First-principles data

PET-OMat-S (machine-learned potential) run on zinc-blende InAs, biaxially strained by +2% in the (001) plane (remark: without LO-TO splitting) finished: highest phonon wavenumber at q = 0 (without LO–TO splitting) = 194 cm^-1; vs experiment: unstrained InAs (F-43m): highest zone-centre phonon 215 cm⁻¹ (polycrystal, far-infrared reflectivity)
bond-order (force field) run on Cd2SeTe (space group P3m1), (0001) plane strained biaxially by +1.6%, remaining dimensions unchanged (remark: without LO-TO splitting) finished: highest phonon wavenumber at q = 0 (without LO–TO splitting) = 207 cm^-1
PBE+SOC run on SnO, sheet finished: computed band-gap energy = 3.07 eV
DFT (LDA) run on HfTi4Se10 (space group P-3m1), at 6 GPa finished: average volume per atom = 18.6 Å^3/atom
DFT-PBE run on PbTiO3 (space group Amm2), biaxially strained by -0.75% in the (001) plane (remark: without LO-TO splitting) finished: highest phonon wavenumber at q = 0 (without LO–TO splitting) = 602 cm^-1; vs experiment: unstrained PbTiO3 (tetragonal, P4mm): highest zone-centre phonon 794 cm⁻¹ (single crystal, A1(LO3) mode, Raman)
GLLB-SC run on WMoTe4 (space group P-6m2) finished: effective mass of electrons = 0.47 m0
DFT-PBEsol run on hexagonal antiperovskite NaBa3N, biaxially strained by -1% in the (10-10) plane finished: c = 6.789 Å, crystal density = 3.639 g/cc, average distance from each atom to its closest neighbor = 2.985 Å, shortest center-to-vertex distance in the Ba coordination polyhedron = 2.691 Å, largest Ba–ligand distance in the first coordination shell = 2.697 Å, out-of-plane strain ε⊥ for the (10-10) orientation = 0.794 %; vs experiment: unstrained NaBa3N (hexagonal antiperovskite, P63/mmc): a = 8.441, c = 6.982 Å
DFT-PBEsol run on CaMg4Sc (space group R3m) finished: average volume per atom = 25.1 Å^3/atom
MS2 run on NaCl-type ScAs finished: DOS within ~0.2 eV of EF = 0.117 states/eV per atom
PW91 run on LaZn2 (space group P6/mmm), P = 3 GPa finished: DOS within ~0.2 eV of EF = 0.729 states/eV per atom, average vF = 4.461 10⁵ m/s
MACE-MPA-0+D3(BJ) (machine-learned potential) run on Al4Te2SeS (space group P3m1) finished: E_form = -0.50 eV per atom
PBEsol+D3(BJ) run on low cristobalite (SiO2) finished: average volume per atom = 13.6 Å^3/atom; vs experiment: volume 14.35 Å³/atom (diffraction)
DFT (r2SCAN) run on Ba2CoTl2O6 (space group Cm) finished: max. atomic spin moment ms = 2.510 Bohr magnetons
hybrid DFT (HSE06) run on Mg3P2 (space group P-3m1) finished: computed lowest direct bandgap = 2.616 eV; vs experiment: Mg3P2 (Ia-3): band gap 1.6 eV (approximate value)
WC run on BaPb3S2Se2 (space group R-3m) finished: effective mass of electrons = 0.19 m0
DFT (r2SCAN) run on Mg14MoGa (space group Amm2) finished: DOS within ~0.4 eV of EF = 0.526 states/eV per atom